First-principles data

Within GGA-PBEsol, Zn$_{3}$MgO$_{4}$ [No. 156] (remark: doubtful) is found to have a relative permittivity ε$_{r}$ (electronic contribution, averaged over directions) of 4.440 and a static refractive index n(0) averaged over directions of 2.107.
Within PBE+D3(BJ), 2H-WSe2 [P63/mmc] (+3% biaxial strain in the (0001) plane) (remark: doubtful) is found to have a relative permittivity ε$_{r}$ (electronic contribution, averaged over directions) of 13.42 and a static refractive index n(0) averaged over directions of 3.664. When unstrained WSe2 (P63/mmc) is measured, the refractive index is 4.5 (at 589 nm, only one index listed).
Within GGA-PBEsol, InAlN2 [P3m1] (remark: doubtful) is found to have a relative permittivity ε$_{r}$ (electronic contribution, averaged over directions) of 6.688 and a static refractive index n(0) averaged over directions of 2.586.
TaScBa$_{2}$O$_{6}$ [No. 123] (+0.5% (110) biaxial strain) was studied in GGA-PBE (remark: doubtful), where its relative permittivity ε$_{r}$ (electronic contribution, averaged over directions) equals 5.064 and its static refractive index n(0) averaged over directions equals 2.250.
Within GGA-PBE, AlGa$_{2}$PAs$_{2}$ [No. 119] (+2% (001) biaxial strain) (remark: doubtful) is found to have a relative permittivity ε$_{r}$ (electronic contribution, averaged over directions) of 12.07 and a static refractive index n(0) averaged over directions of 3.474.
zinc-blende boron phosphide [No. 216] was studied in GGA-PBEsol, where its relative permittivity ε$_{r}$ (electronic contribution, averaged over directions) equals 9.305, its static refractive index n(0) averaged over directions equals 3.050 and its double refraction (n$_{e}$ − n$_{o}$) equals 0.000. In the lab, it shows an electronic permittivity of 8.2 (zinc-blende) and a refractive index of 2.98 (single crystal, Brewster angle at 778 nm).
chlorargyrite (silver chloride) was studied in LDA, where its relative permittivity ε$_{r}$ (electronic contribution, averaged over directions) equals 5.387, its static refractive index n(0) averaged over directions equals 2.321 and its double refraction (n$_{e}$ − n$_{o}$) equals 0.000. In the lab, AgCl (Fm-3m) shows an electronic permittivity of 4.04 (square of refractive index) and a refractive index of 2.0224 (at 1000 nm, 293 K).
Within GGA-PBE, Sr2MgWO6 [I4/m] (at 10 GPa) is found to have a relative permittivity ε$_{r}$ (electronic contribution, averaged over directions) of 4.399, a static refractive index n(0) averaged over directions of 2.097 and a double refraction (n$_{e}$ − n$_{o}$) of 0.017.